{"formula": "samarium(III) phosphate (SmPO4)", "sg": "P6_422", "measured": "SmPO4 (P21/c): shear modulus = 62 GPa (polycrystal), Young's modulus = 160 GPa (polycrystal)", "xc": "r²SCAN+rVV10", "shear modulus μ [GPa]": 60, "modulus of elasticity in tension [GPa]": 152}
{"formula": "α-quartz germanium(IV) oxide", "measured": "GeO2 (amorphous, vitreous): shear modulus = 18.1 GPa (298 K), Young's modulus = 45 GPa (77 K)", "xc": "r²SCAN", "shear modulus μ [GPa]": 27, "modulus of elasticity in tension [GPa]": 67}
{"formula": "BiMoO4", "sg": "P2_1/c", "xc": "r²SCAN+rVV10", "shear modulus μ [GPa]": 45, "modulus of elasticity in tension [GPa]": 115}
{"formula": "Cu2InGaS4", "sg": "I-42m", "xc": "HSE06", "lowest antisite pair formation energy [eV]": 0.16}
{"formula": "Mg3Ta2O8", "sg": "I4_1/a", "xc": "HSE06", "computed band gap [eV]": 5.99}
{"formula": "Cu2MgSiTeSe3", "sg": "Pmn2_1", "xc": "r²SCAN+rVV10", "Wulff-averaged surface energy [J/m^2]": 0.45}
{"formula": "Ba2Cr2Ti4O13", "sg": "C2/m", "xc": "r²SCAN+U", "shear modulus μ [GPa]": 75, "modulus of elasticity in tension [GPa]": 192}
{"formula": "Sc2Ni3Si", "sg": "P6_3/mmc", "xc": "r²SCAN", "volumetric mass density [g/cm3]": 5.98, "energy above the convex hull of competing phases [meV atom⁻¹]": -37, "E_coh per atom [eV atom⁻¹]": 5.18, "N(EF) [per eV per atom]": 0.45}
{"formula": "In3AsP2", "sg": "Cc", "xc": "r²SCAN", "formation energy per atom [eV atom⁻¹]": -0.38}
{"formula": "Y4UPd15", "sg": "P4/mmm", "xc": "r²SCAN", "cell volume per atom [Å³/atom]": 17.2}
{"formula": "hexagonal zinc telluride", "sg": "P6_3mc", "measured": "ZnTe (P63mc): band gap = 2.3 eV (nanostructure, micro-photoluminescence of single nanowires at room temperature)", "xc": "r²SCAN+rVV10", "computed band gap [eV]": 1.85}
{"formula": "CuZn2GaTe4", "sg": "I-42m", "xc": "HSE06", "computed band gap [eV]": 1.70}